Calculations on BaSr3Zn3F14 in P31m with r²SCAN yield an effective mass of electrons of 0.57 m0.
Calculations on Ba2MgB2S6 in C2/m, monoclinic with HSE yield an E_form of -1.39 eV/atom.
Calculations on ordered Sc0.25In0.5Ga0.25N in C2/m, monoclinic with HSE yield a computed width of the largest electronic gap close to E_F of 1.972 eV and a computed energy of the lowest unoccupied state relative to the highest occupied state of 1.972 eV.
With DFT-LDA, we obtain for ordered In0.625Ga0.375Te0.5Se0.5 in Cm, monoclinic a computed smallest direct gap of 0.272 eV.
With optB88-vdW, we obtain for Zr4CuGa in P4/mcc, tetragonal a computed energy gap of 0.00 eV.
With HSE, we obtain for the (11-20) surface of BeCd4SSe4 in R3m (8.2 Å film) a mean NN distance of 2.447 Å, a separation of the film's two opposite outermost atomic planes of 7.002 Å and a closest atom–atom distance of 2.159 Å.
Calculations on a substitutional Cd impurity at the In site (6-fold site) in Pd2In3 in P-3m1, trigonal (1 out of 18) with GGA-PBEsol yield a density of states within about 0.4 eV of the Fermi energy of 0.282 states/eV per atom.
Calculations on the (110) surface of Ni3InAl2 in P4/mmm (4.1 Å film) with r²SCAN yield a mean NN distance of 2.455 Å, a separation of the film's two opposite outermost atomic planes of 2.440 Å and a closest atom–atom distance of 2.387 Å.
With r²SCAN, we obtain for EuIr2Si2 in I4/mmm, tetragonal (remark: doubtful: it includes the strain energy of another functional's geometry) an E_form of -1.07 eV/atom.
With HSEsol, we obtain for FePt4Ni3 (100) in I4/mmm, tetragonal (slab thickness = 3.8 Å) a computed energy gap of 0.00 eV.
With GGA-PBEsol, we obtain for ordered LiSrAs0.75P0.25 in Pm, monoclinic a mass density of 3.954 g cm⁻³, a mean NN distance of 2.797 Å, a unit-cell edge length a of 7.509 Å, a lattice parameter b of 4.456 Å, a c of 7.958 Å and an angle β between the conventional lattice vectors a and c of 90.14 degrees.
Calculations on Ag2Cu7 (110) in Immm, orthorhombic (slab thickness = 8.4 Å) with r2SCAN+SOC (remark: doubtful: it includes the strain energy of another functional's geometry) yield a surface formation energy of 1.33 J/m2.
With MS-PBEl, we obtain for Sr2P (001) in Fd-3m, cubic (slab thickness = 12.5 Å) (remark: doubtful: it includes the strain energy of another functional's geometry) a surface formation energy of 0.39 J/m2.
With GGA-PBEsol, we obtain for Li10CuAgO8 in C2/m a VRH shear modulus G of 43.21 GPa, a polycrystalline Young's modulus (Hill) of 110.3 GPa, a highest Gamma-point phonon wavenumber of the calculated cell of 654.6 cm^-1, a median of the energy distribution of optical transitions of 4.000 eV, a mixing energy relative to Li5CuO4 and Li5AgO4 in the C2/m structure of 2.905 meV/atom and a Poisson's ratio (Voigt–Reuss–Hill average) of 0.277.
Calculations on Bi2Sb2Te3 (11-20) in R-3m, rhombohedral (slab thickness = 4.4 Å) with DFT-LDA (remark: doubtful) yield a work function Φ of 4.46 eV.
With GGA-PBEsol, we obtain for a substitutional C impurity at the P site in Na3Sr3P2Sb in P31m, trigonal (1 out of 6) a total magnetic moment per cell of 1.001 Bohr magnetons and a highest spin magnetic moment among all atomic sites of 0.360 Bohr magnetons.
Calculations on Pb4SnSe2Te3 (010) in Cm, monoclinic (slab thickness = 8.9 Å) with HSE yield an EA of 3.56 eV.
With r²SCAN, we obtain for Pd2OCl2 in I41/amd, tetragonal a unit-cell edge length a of 6.368 Å and a c of 9.880 Å. As measured, it has a = 6.313, c = 9.872 Å (cell quoted from ICSD 61333).
With r2SCAN+D3(BJ)-ATM, we obtain for the (11-20) surface of CdTiTeO6 in P312 (5.2 Å film) a surface formation energy of 1.29 J/m2.
Calculations on a substitutional Fe impurity at the Rh site in Li3RhH4 in Cmcm, orthorhombic (1 out of 8) with HSE (remark: doubtful: the moment doesn't fit the electron count, so bands are partly filled on this k-mesh) yield a computed width of the largest electronic gap close to E_F of 0.670 eV, a computed energy of the lowest unoccupied state relative to the highest occupied state of 0.000 eV, a total magnetic moment per cell of 1.992 Bohr magnetons and a highest spin magnetic moment among all atomic sites of 1.793 Bohr magnetons.
Calculations on TiNb2B2 in P4/mbm, tetragonal with MACE-MPA-0 (machine-learned potential) yield an E_form of -0.68 eV/atom.
With WC, we obtain for IrZn2Ge (0001) in P63/mmc, hexagonal (slab thickness = 12.3 Å) (remark: doubtful: it includes the strain energy of another functional's geometry) a surface formation energy of 1.21 J/m2.
With GGA-PBEsol, we obtain for a substitutional Zn impurity at the Co site in CsCl-type CoSi (Zn doping level: 12.5%) a density of states within about 0.4 eV of the Fermi energy of 0.760 states/eV per atom, a total magnetic moment per cell of 0.003 Bohr magnetons and a highest spin magnetic moment among all atomic sites of 0.001 Bohr magnetons.
Calculations on Ru2Ir3Co2 (100) in C2/m, monoclinic (slab thickness = 13.0 Å) with PET-OMat-S (machine-learned potential) yield a surface formation energy of 2.42 J/m2.